DFT results

According to r2SCAN+rVV10, MnTe2 (space group R-3m) has an atomic volume of 28.9 A^3/atom. Experiment gives MnTe2 (Pa-3) a volume of 27.89 Å³/atom (diffraction).